How well do first-principles methods describe La2Mn2O3Se2 (I4/mmm)?

Lattice constant a. Measurements give 4.141 Å (powder, 295 K, X-ray Rietveld refinement). Calculations give 4.119 Å with HSE06 and 4.11 Å with r2SCAN.